Calculated properties

Experimentally, O8P2Sr3 (R-3m) has a volume of 12.69 Å³/atom (diffraction). r2SCAN+rVV10 predicts that alpha-O$_8$P$_2$Sr$_3$ has a V/N of 12.6 Å³/atom.